C4H4BrCuO4PS (P21/c): calculated and measured properties

Volume. Calculations give 12.29 Å³/atom with r2SCAN+rVV10. Measurements give 12.62 Å³/atom (291 K, diffraction).